Within DFT-LDA, D022 titanium trialuminide (at 6 GPa) is found to have a volume of 14.3 Å³/atom. Measurements on unstrained TiC (Fm-3m) find a volume of 10.13 Å³/atom (diffraction). rock salt titanium carbide (#225) (-1.6% biaxial strain in the (001) plane) was studied in GFN1-xTB (tight binding), where its volume equals 9.6 Å³/atom. AlGaInP3 (#156) (+2.4% uniaxial strain along [0001]) was studied in GGA-PBEsol, where its volume equals 22.2 Å³/atom. Experiment gives CaSi (Cmcm) a volume of 24.22 Å³/atom (diffraction). CrB-type calcium monosilicide (#63) was studied in optB86b-vdW, where its volume equals 23.3 Å³/atom.